Task: estimate the r2SCANh result for In16PdZn7O32 in P-43m, #215.
Answer: atomic volume 12.7 Å³ per atom

Task: estimate the r2SCAN+rVV10 result for RbClF in P4/mmm, #123.
Answer: atomic volume 24.0 Å³ per atom

Q: What does DFT (r2SCAN) give for Zr4CO in Pnc2, #30?
A: The atomic volume is 16.4 Å³ per atom.

Task: estimate the DFT (PBEsol) result for AuTi3N in Pm-3m, #221.
Answer: atomic volume 13.7 Å³ per atom

Q: What does r2SCAN+U give for Ti2Cr2LaCa3O12 in P1, #1?
A: The atomic volume is 11.2 Å³ per atom.

Q: What does r2SCAN+rVV10 give for ZnTe in F-43m (no spin)?
A: The atomic volume is 28.1 Å³ per atom.
As measured, ZnTe (F-43m) has a volume of 28.08 Å³/atom (diffraction).

Task: estimate the DFT (r2SCAN) result for Be2Pd in Fd-3m, #227.
Answer: atomic volume 10.0 Å³ per atom

Task: estimate the DFT (r2SCAN) result for B2 CoHf.
Answer: atomic volume 15.9 Å³ per atom
Experimentally, it has a volume of 15.84 Å³/atom (diffraction).

Q: What does DFT (r2SCAN) give for InAuGd in P-62m, #189?
A: The atomic volume is 23.3 Å³ per atom.
Measurements on InAuGd (P-62m) find a volume of 22.71 Å³/atom (diffraction).

Q: What does DFT (r2SCAN) give for AuF in Fm-3m, #225?
A: The atomic volume is 15.4 Å³ per atom.

Q: What does r2SCAN+rVV10 give for Bi2Tl3Cs in P-62m, #189?
A: The atomic volume is 36.5 Å³ per atom.

Q: What does DFT (PBEsol) give for OsSc3C4 in Immm, #71?
A: The atomic volume is 11.3 Å³ per atom.
In the lab, OsSc3C4 (Immm) shows a volume of 11.51 Å³/atom (293 K, diffraction).

Q: What does DFT (r2SCAN) give for Sn2HfO6 in Pnnm, #58?
A: The atomic volume is 12.3 Å³ per atom.

Task: estimate the PBE0 result for La2BaF8 in C2/m, #12.
Answer: atomic volume 16.2 Å³ per atom

Task: estimate the DFT (r2SCAN) result for IrHo in Pm-3m, #221.
Answer: atomic volume 19.4 Å³ per atom
When it is measured, the volume is 19.36 Å³/atom (diffraction).

Q: What does DFT (r2SCAN) give for Sr2GeO4 in I4/mmm?
A: The atomic volume is 13.0 Å³ per atom.

Q: What does DFT (r2SCAN) give for RuO3 in P6322?
A: The atomic volume is 10.5 Å³ per atom.

Q: What does r2SCAN+rVV10 give for CsCdN3O6 in R3, #146?
A: The atomic volume is 14.3 Å³ per atom.
In the lab, CsCdN3O6 (R3) shows a volume of 14.77 Å³/atom (diffraction).

Task: estimate the HSEsol result for K7LiCa8Bi8Cl48 in P-3 (no spin).
Answer: atomic volume 31.1 Å³ per atom

Task: estimate the DFT (r2SCAN) result for Pt4NaGe4 in I422, #97.
Answer: atomic volume 19.4 Å³ per atom

Q: What does DFT (r2SCAN) give for ZnHgMg2Se4 in I-42m, #121?
A: The atomic volume is 26.1 Å³ per atom.

Q: What does DFT (r2SCAN) give for CoSrAsH in P4/nmm, #129?
A: The atomic volume is 17.0 Å³ per atom.

Q: What does hybrid DFT (HSE06) give for Zn2CdMgTe4 in I-42m, #121?
A: The atomic volume is 31.7 Å³ per atom.

Q: What does r2SCAN+rVV10 give for Cd3ClF5 in R-3m, #166?
A: The atomic volume is 14.8 Å³ per atom.